sodium tetraiodoaluminate (NaAlI₄) in I-4 was studied in PET-OMat-S (machine-learned potential) (remark: without LO-TO splitting), where its highest optical phonon frequency at Γ equals 324 cm^-1.

Experiment gives unstrained ZrS3 (P21/m) a highest zone-centre phonon of 530 cm⁻¹ (298 K, Ag mode, Raman). Within GFN1-xTB (tight binding), ZrS3 in P21/m (+0.75% uniaxial strain along [100]) (remark: doubtful: it relaxed to a cell whose proportions differ from the given one's by over 8%; without LO-TO splitting) is found to have a highest optical phonon frequency at Γ of 485 cm^-1.

Within LDA, Sn2Sc2S5 in P-3m1 (remark: without LO-TO splitting) is found to have a highest optical phonon frequency at Γ of 338 cm^-1.

Within r2SCAN, Ti2ZnN in P63/mmc (+2% biaxial strain in the (0001) plane) (remark: without LO-TO splitting) is found to have a highest optical phonon frequency at Γ of 582 cm^-1.

Within optB88-vdW, TiClI₃ in P6₃mc (remark: without LO-TO splitting) is found to have a highest optical phonon frequency at Γ of 453 cm^-1.

Zn6Te5S in Cm (+2% biaxial strain in the (001) plane) was studied in rVV10 (remark: without LO-TO splitting), where its highest optical phonon frequency at Γ equals 238 cm^-1.

Ag2ZnGeSe4 in I-42m was studied in r2SCAN (remark: without LO-TO splitting), where its highest optical phonon frequency at Γ equals 271 cm^-1.

Al₂Ca₃As₄ in C2/c ((010)-plane biaxial strain: +2.4%) was studied in PBEsol (remark: without LO-TO splitting), where its highest optical phonon frequency at Γ equals 353 cm^-1.

Within HSE06, ordered In₀.₈Al₀.₂P₀.₂As₀.₈ in R3m (-1% axial strain in the [11-20] direction) (remark: without LO-TO splitting) is found to have a highest optical phonon frequency at Γ of 366 cm^-1.

Within PET-OMat-S (machine-learned potential), Y2InCu3 in P4mm (remark: without LO-TO splitting) is found to have a highest optical phonon frequency at Γ of 183 cm^-1.

Within PBEsol, ScMgSe₂ in P4/mmm (remark: without LO-TO splitting) is found to have a highest optical phonon frequency at Γ of 241 cm^-1.

Ru₄FeMnZr₂ in I4/mmm was studied in PET-OMat-S (machine-learned potential) (remark: without LO-TO splitting), where its highest optical phonon frequency at Γ equals 256 cm^-1.

GaPdRhCa₂ in Imm2 was studied in PBEsol (remark: without LO-TO splitting), where its highest optical phonon frequency at Γ equals 239 cm^-1.

WVGe2Si2 in Amm2 was studied in PBEsol (remark: without LO-TO splitting), where its highest optical phonon frequency at Γ equals 371 cm^-1.

In experiments on InGaP2 (alloy, F-43m) at ambient pressure, the highest zone-centre phonon is 372 cm⁻¹ (infrared transmission). Within r²SCAN+D3(BJ), InGaP2 in Cmmm (at 6 GPa) (remark: without LO-TO splitting) is found to have a highest optical phonon frequency at Γ of 422 cm^-1.

germanium disulfide (GeS₂) in I-42d was studied in PET-OMat-S (machine-learned potential) (remark: without LO-TO splitting), where its highest optical phonon frequency at Γ equals 383 cm^-1.